DFT results

Calculations on Ag2Al2S3Te (C2) with HSE yield an energy of formation of -0.77 eV per atom.
Calculations on GeSi3 (P-6m2) with r²SCAN yield an elastic constant C33 of 216.2 GPa, an elastic constant C44 of 52.43 GPa, a Poisson's ratio (Hill average) of 0.208, a Vickers hardness (empirical estimate) of 9.994 GPa, a longitudinal speed of sound in a polycrystal of 7.549 km/s and a transverse speed of sound in a polycrystal of 4.585 km/s.
With HSE12s, we obtain for Al4NAs2P (R3m) a mean electron mass of 0.18 electron masses.
With PET-MAD-S 1.6 (machine-learned potential), we obtain for Mg2Cd3SeS4 (Cm) a volume of 24.9 Å³ per atom.
Calculations on Sc3Co2Ga (P4/mmm) with PET-OMat-S (machine-learned potential) yield a volume of 16.6 Å³ per atom.
Calculations on AgCuZnSiTe4 (I-4) with LDA yield an energy of formation of -0.11 eV per atom.
Measurements on CuInTe2 (I-42d) find a volume of 29.33 Å³/atom (diffraction). Calculations on chalcopyrite copper indium ditelluride with HISS yield a volume of 30.2 Å³ per atom.
Calculations on Zn3SSe2 (I-4m2) with HSE yield a computed band gap of 2.66 eV.